Computed values

According to PET-OMAD-S (machine-learned potential), CuAgCdSiS2Te2 (space group #5) has an E_f of -0.27 eV atom⁻¹.
According to r²SCAN, Mg2Pd2Al (space group Immm) (+1% uniaxial strain along [001]) has a distance from aluminum to the furthest atom in its first coordination sphere of 2.457 angstrom and a strain averaged over the two transverse directions of -0.207 %.
According to HSE06@PBE, NaO (space group Immm) has a calculated VBM–CBM gap of 3.95 eV.
According to LAK, SrAg5 (space group #191) has a calculated VBM–CBM gap of 0.00 eV.
According to PET-OMat-S (machine-learned potential), SnSi6C (space group #156) (remark: without LO-TO splitting) has a top zone-centre optical mode of 568 1/cm.
According to GGA-PBEsol, NaSbTe2 (space group R3m) has a volume of 31.4 Å³ per atom.
At the DFT-LDA level, MgYCuZn (space group F-43m) shows a volume of 17.6 Å³ per atom.
At the DFT-LDA level, CdSnAsSb (space group I212121) shows a volume of 29.9 Å³ per atom.
At the r2SCAN+D3(BJ) level, TeSe2 (space group #5) (remark: without LO-TO splitting) shows a top zone-centre optical mode of 198 1/cm.
At the PET-OMat-S (machine-learned potential) level, Ta2Al (space group #194) shows a lowest zone-center optical phonon frequency (negative if imaginary) of 22.66 1/cm.
At the PET-OMat-S (machine-learned potential) level, Mg3HfTi2N6 (space group C2/m) shows a K_0 of 195 GPa.
At the DFT-LDA level, alpha-GeTe (space group #160) (-0.8% biaxial strain in the (10-10) plane) shows a volume of 25.1 Å³ per atom. Experiment gives unstrained GeTe (Fm-3m) a volume of 27.27 Å³/atom (diffraction).
At the SG4 level, Y3InO (space group #221) shows a K_0 of 88 GPa.
According to r2SCAN+rVV10, SnGe3Si6 (space group #44) (-3% biaxial strain in the (100) plane) has a volume of 21.1 Å³ per atom.
At the DFT-LDA level, Mo3Ag (space group #65) shows a DOS within ~0.2 eV of E_F of 0.635 states/eV per atom and an average v_F of 6.147 10⁵ m/s.
At the r²SCAN level, Sr2CdSb2 (space group #36) shows an E_f of -1.03 eV atom⁻¹.